Formula & Space group & Method & Result & expt. \\
\hline
Cr2MnSnN & P4/mmm & DFT (r2SCAN) & quadrupole coupling size (N) 0.406 MHz; highest NQR line (N) 0.380 MHz & - \\
BaIr4In12 & Im-3m & DFT (r2SCAN) & formation energy -0.3 eV/atom & - \\
Rb6V3Br14 & P3 & r²SCAN+U+rVV10 & nearest neighbours (V–Br) 2.38 Å; nearest neighbours (Rb–Br) 3.25 Å & - \\
MnCuAs (copper manganese arsenide) & Pnma & DFT (r2SCAN) & largest spin moment within a sphere 4.03 μB; best other order less best altermagnet -45 meV per magnetic atom & ordered moment 4.3 μB (for Mn, give or take 0.2, at 6 K, by neutron diffraction, on a single crystal of Cu₀.₉₈Mn₀.₉₆As) \\